Calculated properties

[DFT-LDA] Zr5Ag (space group P4/mmm): computed energy band gap = 0.0 eV
[r²SCAN+rVV10] Pd3Bi (space group Pmmn): near-Fermi-level density of states (DOS, window half-width ≈ 0.2 eV) = 0.476 states/eV per atom
[r²SCAN] LaInSi2 (space group P-3m1), -4.5% biaxial strain in the (11-20) plane, other dimensions held: mean nearest-neighbor separation = 2.623 angstrom, shortest center-to-vertex distance in the Si coordination polyhedron = 2.383 angstrom, maximum distance from Si to its first-shell neighbors = 3.076 angstrom
[rVV10] Al2Te2ClBr (space group Cm): B0 = 16 GPa
[PET-OMat-S (machine-learned potential)] NaBaBi (space group P4/nmm): volume per atom = 38 Å3/atom [experiment: NaBaBi (P-62m): volume 36.16 Å³/atom (diffraction)]
[PET-OMat-S (machine-learned potential)] BaPdInAl (space group R3m): lowest zone-center optical phonon frequency (negative if imaginary) = 65.44 cm⁻¹
[r²SCAN] CuHg2GaTe4 (space group Cm), on the lattice of CuHg2InTe4: mean nearest-neighbor separation = 2.693 angstrom, average nearest-neighbor distance at the 4-coordinate Ga site = 2.746 angstrom
[HSE] RbLaF4 (space group P4/mmm): computed energy band gap = 8.6 eV
[r²SCAN] Sr3In4 (space group Immm): enthalpy of formation = -0.6 eV/atom
[WC] CaLaAgGa (space group F-43m): near-Fermi-level density of states (DOS, window half-width ≈ 0.2 eV) = 0.690 states/eV per atom, average band velocity magnitude at EF = 4.357 10⁵ m/s
[MS-B86bl] SrLaCuGa (space group F-43m), on the lattice of CaLaCuGa: near-Fermi-level density of states (DOS, window half-width ≈ 0.2 eV) = 0.635 states/eV per atom, average band velocity magnitude at EF = 4.863 10⁵ m/s
[GGA-PBEsol] GaB2N2P (space group I-4m2) (remark: without LO-TO splitting): highest Γ-point phonon frequency = 926 cm⁻¹
[HSE] Ta3AlC2 (space group P63/mmc): volume per atom = 13 Å3/atom [experiment: volume 13.18 Å³/atom (293 K, diffraction)]
[GGA-PBEsol] In4GaAs5 (space group I-4): volume per atom = 27 Å3/atom
[r²SCAN+rVV10] Cd3Mg2SeTe4 (space group I-4m2): volume per atom = 32 Å3/atom
[r²SCAN] Ba2IrZnO6 (space group Fm-3m), +2% biaxial strain in the (001) plane, other dimensions held (remark: not the ground state): largest on-site spin moment = 1.325 Bohr magnetons, E_strained − E_unstrained = 9.379 meV per atom, average of the two in-plane principal stresses (tension taken as positive) = 5.321 GPa
[MACE-MPA-0 (machine-learned potential)] Mn3Si (space group Pm-3n): volume per atom = 11 Å3/atom [experiment: Mn3Si (Fm-3m): volume 11.67 Å³/atom (diffraction)]
[GGA-PBEsol] Ba2AuCu2 (space group R-3m), on the lattice of Ba2RhCu2: near-Fermi-level density of states (DOS, window half-width ≈ 0.2 eV) = 0.750 states/eV per atom, polarization-averaged intraband plasma energy = 3.017 eV, ħω_p,ab = 3.369 eV, Drude plasma energy ħω_p along the c axis = 2.144 eV, product of resistivity and electron mean free path, averaged over directions = 23.29 10⁻¹⁶ Ω m², product of resistivity and electron mean free path in the ab plane = 20.18 10⁻¹⁶ Ω m²
[GGA-PBEsol] La2PtCu (space group Amm2): polycrystalline transverse sound velocity = 1.326 km s⁻¹, Debye temperature from elastic constants = 154.4 K
[GGA-PBEsol] Ti2NSb (space group P63/mmc): enthalpy of formation = -1.2 eV/atom
[GGA-PBEsol] SrFeMnSi2 (space group I-4m2): crystallographic density Dx = 5.122 g/cm^3, mean nearest-neighbor separation = 2.478 angstrom, average distance between Mn and its 4 nearest neighbours = 2.313 angstrom
[r²SCAN] Cd3SnS2Se2 (space group Cmmm), on the lattice of Pb3SnS2Se2: mean nearest-neighbor separation = 2.986 angstrom, average nearest-neighbor distance at the 6-coordinate Cd site = 2.999 angstrom
[GGA-PBEsol] Si2GeSn (space group R3m), +1.6% biaxial strain in the (0001) plane: near-Fermi-level density of states (DOS, window half-width ≈ 0.2 eV) = 0.057 states/eV per atom, E_strained − E_unstrained = 5.132 meV per atom, average of the two in-plane principal stresses (tension taken as positive) = 2.232 GPa
[r²SCAN] Zn2Cd2SSe2Te (space group Cm): mixing energy relative to Zn4SSe2Te and Cd4SSe2Te in the Cm structure = 16.76 meV per atom
[HSE] MnIr2 (space group Cmmm), +2.4% uniaxial strain along [010]: volume per atom = 14 Å3/atom
[r²SCAN] CaLaNiCu (space group Amm2), -3% uniaxial strain along [001]: lowest zone-center optical phonon frequency (negative if imaginary) = 78.18 cm⁻¹
[Stillinger-Weber (force field)] Zn3HgSSe2Te (space group Pmm2): polycrystalline transverse sound velocity = 2.244 km s⁻¹, Debye temperature from elastic constants = 256.4 K
[SOGGA] YRu2GeP (space group I4mm): near-Fermi-level density of states (DOS, window half-width ≈ 0.4 eV) = 0.395 states/eV per atom
[GGA-PBEsol] BaIrCuZn (space group R3m): lowest zone-center optical phonon frequency (negative if imaginary) = 45.77 cm⁻¹
[r²SCAN+SOC] HfZrAg2 (space group P4mm): computed energy band gap = 0.0 eV
[r²SCAN] GaAl2As3 (space group Pmn21): volume per atom = 23 Å3/atom
[r²SCAN-L] K3Ag3As2 (space group R-3m): enthalpy of formation = -0.4 eV/atom